1. Ni2Al (Cmc21), pressure: 10 GPa: HISS (remark: without LO-TO splitting) highest-frequency Γ mode without LO–TO splitting 393 1/cm
2. SrMg3S4 (P4/mmm): GGA-PBEsol mean atomic volume 20.1 Å³ per atom
3. YNi4Al (Cmmm): r²SCAN length of lattice vector a 4.975 Å, lattice constant b 8.381 Å, c-axis lattice parameter 3.978 Å, density 7.022 g/cm3, avg. NN distance rNN 2.494 Å
4. ordered AgBr0.5Cl0.5 (Cmmm): HSE calculated bandgap energy 2.49 eV
5. NaCaAt3 (P63/mmc), pressure: 3 GPa: r²SCAN mean atomic volume 40.7 Å³ per atom
6. Sr4AgAs (P2/m): r2SCAN+D3(BJ) (remark: without LO-TO splitting) highest-frequency Γ mode without LO–TO splitting 153 1/cm
7. LaTeF (R-3m): GGA-PBEsol mean atomic volume 27.6 Å³ per atom
8. ordered Sn0.5Ge0.25Si0.25 (C2): PET-OMat-S (machine-learned potential) mean atomic volume 28.6 Å³ per atom
9. Cs4PI (R-3m): r²SCAN length of lattice vector a 6.276 Å, c-axis lattice parameter 30.06 Å, density 3.350 g/cm3, avg. NN distance rNN 3.579 Å
10. TaWMo4 (Cmmm): EAM (force field) Voigt–Reuss–Hill shear modulus 117.1 GPa, isotropic Young's modulus in the Voigt–Reuss–Hill (VRH) scheme 306.6 GPa, Poisson's ratio νH in the Hill approximation 0.309, longitudinal sound speed in the polycrystalline material 5.731 km/s, aggregate shear-wave velocity VS 3.010 km/s, Debye temperature (elastic) 397.5 K
11. antiperovskite Co3MgC (Pm-3m): r²SCAN (remark: doubtful: the cell isn't fully relaxed; without LO-TO splitting) highest-frequency Γ mode without LO–TO splitting 638 1/cm
12. BaScAgSe3 (Cmcm), same cell size and shape as BaYAgSe3: GGA-PBEsol (remark: without LO-TO splitting) highest-frequency Γ mode without LO–TO splitting 212 1/cm
13. Co2CrS4 (P-42m): rVV10 electronic DOS in a window of about ±0.4 eV centered on the Fermi energy 0.742 states/eV per atom, near-EF spin polarization 18.88 %, Voigt–Reuss–Hill shear modulus 15.48 GPa, isotropic Young's modulus in the Voigt–Reuss–Hill (VRH) scheme 40.72 GPa, second-order elastic constant C11 126.6 GPa, second-order elastic constant C12 15.98 GPa
14. P2Se (P21/m): PET-MAD-S 1.6+D3(BJ) (machine-learned potential) ΔEf -0.01 eV atom⁻¹
15. Sc2TiAl (Fm-3m): SCAN+rVV10 calculated bandgap energy 0.00 eV
16. PbCdSTe (P3m1): PBEsol+D3(BJ) directional harmonic mean hole mass ⟨1/mh*⟩⁻¹ 0.377 m0
17. Ba2SeH2 (I4/mmm): GGA-PBEsol mean atomic volume 23.2 Å³ per atom
18. YPt2Cu (P4/mmm), same cell size and shape as YPt2Pd: HISS electronic DOS in a window of about ±0.2 eV centered on the Fermi energy 0.162 states/eV per atom, mean Fermi velocity ⟨vF⟩ 8.658 10⁵ m/s
19. Ba2CaSbBr2Cl (P4/mmm): PET-OMAD-S (machine-learned potential) (remark: without LO-TO splitting) highest-frequency Γ mode without LO–TO splitting 155 1/cm
20. Zn4SnGeO8 (C2/m): N12 calculated bandgap energy 0.94 eV
21. Y2IrSi (Amm2): r2SCAN+rVV10 mean atomic volume 21.8 Å³ per atom
22. zinc-blende InSb (F-43m), +2.4% uniaxial strain along [001]: WC mean atomic volume 34.8 Å³ per atom; vs measured: unstrained InSb (F-43m): volume 34.12 Å³/atom (diffraction)
23. ordered Mg0.6Hg0.4Te (R3m), pressure: 2 GPa: HSE length of lattice vector a 4.541 Å, c-axis lattice parameter 55.10 Å, density 5.629 g/cm3, avg. NN distance rNN 2.764 Å, shortest Hg–X distance (X in the first shell) 2.792 Å, d_max from Hg to its first coordination shell 2.804 Å
24. Mg2HgZn3Te6 (P3m1): r²SCAN CBM effective mass 0.11 m0
25. ordered RuSi0.5Ge1.5 (P3m1): HSEsol+SOC electronic DOS in a window of about ±0.2 eV centered on the Fermi energy 0.352 states/eV per atom
26. WVS3Se (P3m1): rVV10 (remark: without LO-TO splitting) highest-frequency Γ mode without LO–TO splitting 398 1/cm
27. Ca2HgZnS4 (R3m): GGA-PBEsol ΔEf -1.14 eV atom⁻¹
28. LiNbOsSi (F-43m): N12 Voigt–Reuss–Hill shear modulus 106.1 GPa, isotropic Young's modulus in the Voigt–Reuss–Hill (VRH) scheme 273.8 GPa, second-order elastic constant C11 310.7 GPa, second-order elastic constant C12 171.2 GPa, second-order elastic constant C44 140.5 GPa
29. YAuAgAl (F-43m), same cell size and shape as YAuAgIn: r²SCAN avg. NN distance rNN 3.006 Å, average of the 8 shortest interatomic distances from the Al site 3.006 Å
30. Ba2SrCaS4 (P2/m), +0.75% uniaxial strain along [100]: HSE calculated bandgap energy 3.11 eV
31. In4GaP3As2 (R3m): N12 mean atomic volume 25.1 Å³ per atom
32. Sn3Zn2SeSTe3 (Cm), same cell size and shape as Pb3Zn2SeSTe3: optB88-vdW calculated smallest direct gap 0.878 eV